Calculated properties

crystal & space group & method & remark & result & lab value \\
\hline
AlCoFe6 & P4/mmm & DFT (r2SCAN) & - & maximum on-site magnetic moment 2.81 Bohr magnetons; saturation magnetization 2.15 T; abs((N_↑ − N_↓)/(N_↑ + N_↓)) at EF 22 %; FM stabilisation energy against the most favourable competing order 202 meV per magnetic atom & - \\
Ag4Cu8WP3S16 & Cm & DFT (r2SCAN) & the magnetic order is undecided & maximum on-site magnetic moment 0.46 Bohr magnetons; saturation magnetization 0.02 T; FM stabilisation energy against the most favourable competing order -3 meV per magnetic atom & - \\
Ba8Ca3Nb5O24 & I4/mmm & DFT (r2SCAN) & - & maximum on-site magnetic moment 0.10 Bohr magnetons; saturation magnetization 0.02 T; abs((N_↑ − N_↓)/(N_↑ + N_↓)) at EF 80 %; FM stabilisation energy against the most favourable competing order 4 meV per magnetic atom & - \\
Hf15ReO32 & Cm & DFT (r2SCAN) & the magnetic order is undecided & maximum on-site magnetic moment 1.38 Bohr magnetons; saturation magnetization 0.07 T; FM stabilisation energy against the most favourable competing order 0.0 meV per magnetic atom & - \\
F9FeGa2 & P-3c1 & r²SCAN+rVV10 & - & maximum on-site magnetic moment 4.05 Bohr magnetons; saturation magnetization 0.00 T; FM stabilisation energy against the most favourable competing order -2 meV per magnetic atom & - \\
FeNd3O6 & Cmc21 & hybrid DFT (HSE06) & 4f moments left out; the magnetic order is undecided & maximum on-site magnetic moment 3.77 Bohr magnetons; saturation magnetization 0.39 T; FM stabilisation energy against the most favourable competing order 1 meV per magnetic atom & - \\
Ba4As2I & R-3m & r²SCAN+rVV10 & the magnetic order is undecided & maximum on-site magnetic moment 0.02 Bohr magnetons; saturation magnetization 0.02 T; abs((N_↑ − N_↓)/(N_↑ + N_↓)) at EF 1 % & - \\
Ga7Sn8WF40 & P-1 & DFT (r2SCAN) & the magnetic order is undecided & maximum on-site magnetic moment 1.44 Bohr magnetons; saturation magnetization 0.04 T; FM stabilisation energy against the most favourable competing order 0.0 meV per magnetic atom & - \\
Co15Ga2Sm2 & R-3m & DFT (r2SCAN) & 4f moments left out & maximum on-site magnetic moment 1.84 Bohr magnetons; saturation magnetization 1.12 T; abs((N_↑ − N_↓)/(N_↑ + N_↓)) at EF 51 %; FM stabilisation energy against the most favourable competing order 127 meV per magnetic atom & - \\
Br3GdI3K3 & R3 & r²SCAN+rVV10 & the magnetic order is undecided & maximum on-site magnetic moment 6.97 Bohr magnetons; saturation magnetization 0.20 T; FM stabilisation energy against the most favourable competing order 0.0 meV per magnetic atom & - \\
Co3Fe2Mn & P4/mmm & OFR2 & - & maximum on-site magnetic moment 3.15 Bohr magnetons; saturation magnetization 2.39 T; abs((N_↑ − N_↓)/(N_↑ + N_↓)) at EF 46 %; FM stabilisation energy against the most favourable competing order 151 meV per magnetic atom & - \\
Ba7Zn8W(CO3)8F16 & P1 & DFT (r2SCAN) & the magnetic order is undecided & maximum on-site magnetic moment 1.81 Bohr magnetons; saturation magnetization 0.06 T; FM stabilisation energy against the most favourable competing order 0.0 meV per magnetic atom & - \\
Fe3NiP2 & Amm2 & DFT (r2SCAN) & the magnetic order is undecided & maximum on-site magnetic moment 2.45 Bohr magnetons; saturation magnetization 0.91 T; abs((N_↑ − N_↓)/(N_↑ + N_↓)) at EF 14 %; FM stabilisation energy against the most favourable competing order 1 meV per magnetic atom & - \\
C2SiY4 & Cmcm & r²SCAN+rVV10 & the magnetic order is undecided & maximum on-site magnetic moment 0.06 Bohr magnetons; saturation magnetization 0.03 T; abs((N_↑ − N_↓)/(N_↑ + N_↓)) at EF 70 % & - \\
CuPt2S4 & I41/amd & hybrid DFT (HSE06) & - & maximum on-site magnetic moment 0.13 Bohr magnetons; saturation magnetization 0.05 T & - \\
Bi2CaMn2 & P21/m & r²SCAN+rVV10 & - & maximum on-site magnetic moment 4.34 Bohr magnetons; saturation magnetization 0.00 T; FM stabilisation energy against the most favourable competing order -121 meV per magnetic atom & Bi2CaMn2 (P-3m1): ordered moment 3.85 μB (for Mn, at 5 K, by neutron diffraction, on a powder) \\